First-principles data

1. InAlS₃ [Cm], two-dimensional (2D) nanosheet, 3L: revPBE+D3(BJ) (remark: doubtful) E_vac − E_CBM 5.4 eV
2. 2H-molybdenum ditelluride, two-dimensional (2D) nanosheet, 2L: DFT (LDA) (remark: doubtful) directionally averaged hole effective mass (harmonic mean) 0.661 m_e
3. CdHg₅Se₃S₃ [Pm]: DFT-PBE mean bond length at the S site for 4-fold coordination 2.606 Å, mean bond length at the Se site for 4-fold coordination 2.691 Å
4. wurtzite GeC [P63mc], (10-10) surface, 8.4 Å film, hydrogen-capped: HSE06@PBE calculated Eg^dir 3.643 eV
5. tetragonal germanium(IV) sulfide [I4̄2d], (110) facet, d_slab = 9.8 Å: PBEsol+D3(BJ) (remark: doubtful: it includes the strain energy of another functional's geometry) specific surface energy 0.8 J m-2
6. PtNiSi₂ [P4mm], (110) facet, d_slab = 6.9 Å: vdW-DF2 N(E) within ~0.2 eV of EF 0.275 states/eV per atom
7. Na2Au [I4/mcm], (101) surface, 4.3 Å film: DFT (LDA) calculated band gap 0.0 eV
8. β-pyrochlore CsOs₂O₆, neutral native Cs interstitial, 36-atom simulation cell: rev-vdW-DF2 (remark: doubtful: the average over energy may be far from the value at the Fermi level itself, and can even change the other way) N(E) within ~0.4 eV of EF 0.536 states/eV per atom
9. wurtzite mercuric telluride, (101̄0) facet, d_slab = 4.0 Å: DFT-r2SCAN calculated Eg^dir 1.162 eV [experiment: bulk HgTe (F-43m): band gap = 0 eV (a semimetal, at an unstated temperature)]
10. CuAl4 [Immm], neutral Al vacancy (next to 11 Al and 1 Cu), 35-atom cell, Al-rich: optB88-vdW (remark: doubtful: it includes the strain energy of another functional's geometry) energy of formation 0.1 eV
11. TaMoS₄ [C2/m], two-dimensional (2D) nanosheet, 2L: PBE+D3(BJ) cleavage energy Ecl 0.6 J m-2
12. In₃Al₂As₅ [R3m], (112̄0) facet, d_slab = 8.4 Å: HSE03 E_vac − E_CBM 3.8 eV
13. 2H-tungsten disulphide, two-dimensional (2D) nanosheet, 4L: r²SCAN+rVV10 calculated band gap 1.3 eV [experiment: WS2 (P63/mmc): optical gap = 2.11 eV (monolayer, A exciton energy, spectroscopic ellipsometry)]
14. ZnN2O6 [Pa-3], Ga substituting for Zn, 1 in 4: DFT-PBEsol substitution energy E_sub 1.3 eV
15. RhF₃ (rhodium trifluoride) [R3̄c], (112̄0) facet, d_slab = 4.9 Å: DFT-PBEsol E_vac − E_CBM 6.8 eV
16. CdHfO₃ (cadmium hafnate) [R32], neutral O vacancy defect (2-fold site), 30-atom simulation cell: HSE06@PBE calculated widest gap in the density of states around EF 1.808 eV, calculated HOMO-LUMO gap 1.808 eV
17. InGaAlP₃ [P3m1]: DFT-PBE B0 72 GPa
18. BaCuF₄ [Cmc2₁], neutral F vacancy defect (site 1 of 4), 24-atom simulation cell: DFT-PBEsol net spin magnetic moment per cell 1 μB, maximum spin magnetic moment on a single atom 0.590 μB
19. Ga₃Te₂Se [C2/m], two-dimensional (2D) nanosheet, 1 ML: MS2 E_vac − E_CBM 3.6 eV
20. Cs2MnHF5 [I4mm]: revPBE (remark: doubtful: it includes the strain energy of another functional's geometry) E_mix (ref. Cs₂MnF₆ and Cs₂MnH₆, both Fm3̄m) -22.04 meV atom⁻¹
21. Sc3InN4 [P2/c], Al substituting for In, 1 in 4: HSEsol calculated widest gap in the density of states around EF 1.931 eV, calculated HOMO-LUMO gap 1.931 eV
22. In₂Te₃ (diindium tritelluride) [R3̄m]: DFT (LDA) (remark: doubtful: it includes the strain energy of another functional's geometry) formation energy per atom -0.2 eV per atom [experiment: In2Te3 (F-43m): formation enthalpy = -45.8 kcal/mol (298 K)]
23. GaAlSbAs [Cm]: SevenNet-0+D3(BJ) (machine-learned potential) average volume per atom 26 Å^3/atom
24. MoFe₂B₄ [Immm], (001) facet, d_slab = 6.3 Å: WC total magnetic moment per atom 0.5 μ_B/atom